DFT results

| compound | space group | case | method | computed smallest direct gap [eV] | experiment |
|---|---|---|---|---|---|
| MgZn6O7 | No. 12 | +1.2% [010] uniaxial strain | PBE | 1.260 | - |
| W2Se3Te | - | sheet | PBE | 1.403 | - |
| AuNaTe4 | No. 13 | 4 GPa | HSE06@PBE | 0.937 | - |
| ordered Zr0.5Ti0.5O2 | No. 65 | under biaxial strain of -0.5% in the (001) plane | MS2 | 2.689 | unstrained Zr0.5Ti0.5O2 (alloy, Pbcn): band gap = 3.65 eV (diffuse reflectance at room temperature) |